Computed values

Q: What does r2SCAN give for RbCdBrCl2 in Imma?
A: The total magnetic moment per atom is 0.00 μ_B/atom.

Q: What does PBE give for RbZn4As3 in P4/mmm?
A: The total magnetic moment per atom is 0.00 μ_B/atom.

Q: What does r2SCAN give for NiMo2O7 in P21?
A: The average volume per atom is 11.2 Å³/atom.

Q: What does r2SCAN give for La2Co14Zn3 in R3m?
A: The largest atomic magnetic moment is 1.98 μB, the magnetic polarization J is 1.01 T, the Fermi-level spin polarization magnitude is 64 % and the min(E_non-FM) − EFM is 57 meV per magnetic atom.

Q: What does r2SCAN give for LiLaBi2 in P4/nmm?
A: The average volume per atom is 28.8 Å³/atom.

Task: estimate the r2SCAN result for RbK2AlF6 in Fm-3m.
Answer: total magnetic moment per atom 0.00 μ_B/atom

Task: estimate the r²SCANh result for LiAgIn2S4 in I-4.
Answer: E_form -0.89 eV atom⁻¹

Q: What does PBE give for K2ZrSe3 in Cmc21?
A: The theoretical bandgap is 1.49 eV.

Q: What does r²SCAN+U+rVV10 give for orthorhombic LuMnO3?
A: The average volume per atom is 10.9 Å³/atom.
In the lab, LuMnO3 (P63cm) shows a volume of 11.98 Å³/atom (diffraction).

Task: estimate the r²SCAN+U+rVV10 result for KVWCl6 in P1.
Answer: density ρ 3.30 g/cc and energy relative to competing phases 32 meV per atom

Q: What does r2SCAN give for Ni2MnSe2 in Immm?
A: The E_form is -0.19 eV atom⁻¹.

Task: estimate the r²SCAN+D4 result for CNCl3 in P212121.
Answer: average volume per atom 23.4 Å³/atom